Calculated properties

With r²SCAN, we obtain for Sr3Ag2 in P4/mbm a magnetization M of 0.00 μ_B/atom.
With r2SCAN+rVV10, we obtain for In4AsP3 in Amm2 a magnetization M of 0.00 μ_B/atom.
With r²SCAN, we obtain for CrTi2F9 in P-3m1 (remark: the magnetic order is undecided) a magnetization M of 0.08 μ_B/atom.
Calculations on Ba3Al2Sn2 in Immm with PBEsol yield a magnetization M of 0.00 μ_B/atom.
Calculations on Cs3Zn2F7 in I4/mmm with r²SCAN yield a magnetization M of 0.00 μ_B/atom.
Calculations on rock-salt ThGe with PBEsol yield a magnetization M of 0.00 μ_B/atom.
Experiment gives Mn2VAl (Fm-3m) a saturation moment per atom of 0.485 μB (full Heusler, 5 K, magnetisation). Calculations on Mn2VAl in Fm-3m with r²SCAN yield a magnetization M of 1.04 μ_B/atom.
With r2SCAN+rVV10, we obtain for As2SeS2 in P2_1/c a magnetization M of 0.00 μ_B/atom.